Simulation summary

1. orthorhombic GaAl₂B₂N₅ (#44), (010) surface plane, 14.3 Å thick film: PBEsol theoretical smallest direct gap 2.058 eV
2. CdSnGe2O6 (C2/c): HSE06 theoretical smallest direct gap 2.151 eV
3. orthorhombic scandium indium gallium nitride (ScIn₃GaN₅) (#44), (100) surface plane, 6.9 Å thick film: HSE06 (remark: doubtful: the cells may differ in a second way, such as a distortion that only some of them made, so their differences needn't come from the stated change) theoretical smallest direct gap 1.614 eV
4. trigonal K₂Pb₂AsSb (#156), (112̄0) surface plane, 4.4 Å thick film: HSE06 theoretical smallest direct gap 1.179 eV
5. orthorhombic GeSiO₄ (#65), (010) surface plane, 6.1 Å thick film: GW (G₀W₀@r2SCAN) theoretical smallest direct gap 6.150 eV
6. trigonal Cd₆Se₅Te (#157), (101̄0) surface plane, 6.5 Å thick film: HSE06 theoretical smallest direct gap 2.588 eV
7. PtSe2Br2 (C2/m), sheet, 1 layer: r2SCAN+rVV10 theoretical smallest direct gap 1.162 eV
8. orthorhombic scandium indium nitride (Sc₂InN₃) (#59), (010) surface plane, 9.1 Å thick film: HSE06 theoretical smallest direct gap 2.518 eV
9. trigonal lanthanum lutetium oxide (#156): HSE06@PBE theoretical smallest direct gap 6.095 eV [measured: LaLuO3 (perovskite, Pnma): optical gap = 5.6 eV]
10. GaNbO4 (I41md): HSEsol theoretical smallest direct gap 3.421 eV
11. tetragonal ruthenium niobium oxide (RuNbO₄) (#113), (100) surface plane, 9.6 Å thick film: HSE06 (remark: doubtful) theoretical smallest direct gap 0.894 eV
12. monoclinic SrBiO₂Br (#11), (010) surface plane, 6.4 Å thick film: PBEsol+D3(BJ) (remark: doubtful: the cell's symmetry or starting geometry may have kept it from a lower structure) theoretical smallest direct gap 3.198 eV
13. monoclinic potassium copper hydride (KCuH₂) (#12), (110) surface plane, 12.5 Å thick film: HISS theoretical smallest direct gap 3.180 eV
14. monoclinic Ge₂STe (#11): HSEsol+SOC theoretical smallest direct gap 1.098 eV
15. tetragonal cesium tantalum oxide (Cs₃TaO₄) (#121): HSE06 theoretical smallest direct gap 4.579 eV
16. strontium indium oxide (Sr₂In₂O₅), (100) thin film, approximately 14 Å thick, indexed in the ordered unit cell, with Pb on the outermost Sr sites: HISS theoretical smallest direct gap 4.148 eV
17. orthorhombic indium gallium selenide (InGaSe₂) (#44), 2D slab, 2 layers thick: LDA theoretical smallest direct gap 1.153 eV
18. orthorhombic cadmium zinc sulfide (Cd₄ZnS₅) (#44): HSEsol theoretical smallest direct gap 2.079 eV
19. monoclinic barium magnesium aluminum arsenide (Ba₂MgAl₂As₄) (#12): HSE12 theoretical smallest direct gap 1.397 eV, hole mass (harmonic mean over directions) 0.470 m_e
20. Na5InO4 (Pmmn), (010) surface, 15.2 Å film: PBEsol theoretical smallest direct gap 1.515 eV
21. orthorhombic lithium thioindate, (100) surface plane, 13.8 Å thick film: HSE06 theoretical smallest direct gap 2.794 eV [measured: bulk LiInS2 (orthorhombic wurtzite-type (beta-NaFeO2 type), Pna21): band gap = 3.57 eV (single crystal, 300 K, optical absorption edge)]
22. orthorhombic MgLaNO (#29): HSE06 theoretical smallest direct gap 2.573 eV
23. tetragonal ZnIn₂GeN₄ (#121), (100) surface plane, 7.1 Å thick film: HISS theoretical smallest direct gap 0.632 eV
24. trigonal RaAs₂O₆ (#162), (101̄1) surface plane, 13.9 Å thick film: HISS theoretical smallest direct gap 5.858 eV
25. orthorhombic Rb₂KOCl (#63), (110) surface plane, 7.9 Å thick film: HSE06 theoretical smallest direct gap 1.690 eV
26. trigonal titanium tin sulfide (TiSn₂S₆) (#162), 2D slab, layer count 1: HSE06+D3 theoretical smallest direct gap 1.608 eV
27. monoclinic barium bismuth niobium oxide (Ba₂BiNbO₆) (#12), (010) surface plane, 12.0 Å thick film: mBEEF theoretical smallest direct gap 3.055 eV [measured: Ba2BiNbO6 (double perovskite, R-3): smallest direct gap = 3.24 eV (film, UV-vis transmission and reflection)]
28. Pb3CdS2Se2 (R-3m), (11-20) surface, 8.3 Å film: HSE06 theoretical smallest direct gap 2.129 eV
29. GaAl2As2Sb (Imm2), (010) surface, 18.5 Å film: PBEsol theoretical smallest direct gap 1.068 eV
30. monoclinic tin zirconium fluoride (Sn₂ZrF₈) (#12), 2D slab, 2 layers thick: HSE06 theoretical smallest direct gap 5.498 eV
31. monoclinic In₅Ga₃Te₂Se₆ (#8): N12 theoretical smallest direct gap 0.547 eV
32. trigonal magnesium lead tin selenide (MgPbSnSe₃) (#156), (112̄0) surface plane, 4.1 Å thick film: GW (G₀W₀@r2SCAN) theoretical smallest direct gap 3.726 eV